Simulation summary

cubic InIrBe4 (F-43m, no. 216), constrained to the Be4IrAl lattice / AM05 / calculated band gap: 0.26 eV
orthorhombic HgNa2BrCl3 (Amm2, no. 38) / DFT-PBEsol / calculated band gap: 2.14 eV
AlB2N3 (I-4m2), at 4.5 GPa / DFT (r2SCAN) / calculated band gap: 3.82 eV
Ba4Ge2SeS7 (P1) / hybrid DFT (HSE06) / calculated band gap: 3.26 eV
orthorhombic Ga2Ru (Fddd, no. 70) / revPBE0 / calculated band gap: 1.24 eV; vs experiment: band gap 0.42 eV
trigonal PtLaI (P-3m1, no. 164) / r2SCAN+D3(BJ) / calculated band gap: 1.24 eV
monoclinic Sn3TeS3Se2 (Cm, no. 8) / HSE06+D3(BJ) / calculated band gap: 0.57 eV
monoclinic TiAl4O8 (C2/m, no. 12) / hybrid DFT (HSE06) / calculated band gap: 4.26 eV
monoclinic Sn4InSr (C2/m, no. 12) / vdW-DF2 / calculated band gap: 0.00 eV
hexagonal SnCdSSe (P-6m2, no. 187), constrained to the CdPbSSe lattice / r2SCAN+rVV10 / calculated band gap: 0.26 eV
tetragonal Mn2B (I4/mcm, no. 140) / PBEsol+SOC / calculated band gap: 0.00 eV; vs experiment: Mn2B (phase not stated): band gap 0 eV (a metal, no gap)
tetragonal Sn3Ge (P-4m2, no. 115) / hybrid DFT (HSE06) / calculated band gap: 0.00 eV
tetragonal Cd4S3Se (I4/mmm, no. 139), under uniaxial strain of +2% in the [100] direction / hybrid DFT (HSE06) / calculated band gap: 0.82 eV
orthorhombic GaAgSc (Cmcm, no. 63) / HISS / calculated band gap: 0.00 eV
cubic Cu3Li (Pm-3m, no. 221), +1.2% [110]/[001] shear strain / WC / calculated band gap: 0.00 eV
tetragonal NbAlCa2O6 (I4/m, no. 87) / hybrid DFT (HSE06) / calculated band gap: 4.96 eV
tetragonal AlCuS2 (P-4m2, no. 115), under 6 GPa / hybrid DFT (HSE06) / calculated band gap: 2.94 eV; vs experiment: AlCuS2 (I-42d) at ambient pressure: band gap 3.49 eV (300 K, optical)
monoclinic AlAg2SrGe (C2, no. 5) / DFT-PBEsol / calculated band gap: 0.00 eV
rhombohedral perovskite NiPrO3 / PBEsol+DMFT (remark: 4f levels left out) / calculated band gap: 0.00 eV
rocksalt ZnO, under uniaxial strain of +1.5% in the [001] direction / rSCAN / calculated band gap: 1.49 eV; vs experiment: unstrained ZnO (P63mc): band gap 3.25 eV (direct)
orthorhombic AlGa3AsSbP2 (Pmm2, no. 25) / hybrid DFT (HSE06) / calculated band gap: 1.20 eV
ScBr2I (C2/m), at 2 GPa / rVV10 / calculated band gap: 1.56 eV
cubic Si3Sb4 (Fd-3m, no. 227) / hybrid DFT (HSE06) / calculated band gap: 0.00 eV
Cd3Se2Te (C2) / PBE0-1/3+SOC / calculated band gap: 1.59 eV